DFT results

crystal & symmetry & system & method & remark & result & expt. \\
\hline
Zn4TeSSe2 & Cm & -2.4% uniaxial strain along [010] & HSE06@PBE & - & theoretical smallest direct gap 1.620 eV & - \\
RhSn2 & Fm-3m & - & r2SCAN & - & volume 21.4 Å³/atom & RhSn2 (I4/mcm): volume = 19.25 Å³/atom (diffraction) \\
Co4AgIr & P4/mmm & - & optB88-vdW & - & theoretical band gap 0.00 eV & - \\
Rh2CoAl4 & P4/mmm & - & HSE06 & - & theoretical band gap 0.00 eV & - \\
Ta2Hf3CrN6 & C2/m & lattice fixed to that of Ta2W3CrN6 & BEEF-vdW & - & density of states within about 0.4 eV of the Fermi level 0.370 states/eV per atom & - \\
ordered Sn0.5Ge0.5Si2C2 & Cm & - & PBEsol & - & density of states within about 0.2 eV of the Fermi level 0.088 states/eV per atom & - \\
Cu3In2Bi & Amm2 & under 10 GPa & r2SCAN & - & lattice constant a 4.088 Å; lattice constant b 4.098 Å; lattice constant c 12.44 Å; density 10.03 g/cm³; mean distance to the nearest neighbour 2.607 Å; shortest distance from Bi to its first shell of neighbours 2.784 Å & - \\
TiNb2C2 & P4/mbm & - & MS-B86bl & doubtful: it includes the strain energy of another functional's geometry & formation energy -0.39 eV/atom & - \\
TiAu4 & C2/m & - & r2SCAN & - & formation energy -0.26 eV/atom & - \\
SbS & P-3m1 & - & LDA & - & volume 23.8 Å³/atom & - \\
Mg5CrNi2O8 & P4/mmm & - & MACE-MPA-0 (machine-learned potential) & without LO-TO splitting & highest zone-center phonon 503 cm-1 & - \\
InAlB2N4 & I-42m & - & PBEsol & - & shear modulus (Hill average) 142.0 GPa; Young's modulus (Hill average) 356.1 GPa; elastic constant C11 354.6 GPa; elastic constant C12 177.2 GPa; elastic constant C13 166.0 GPa & - \\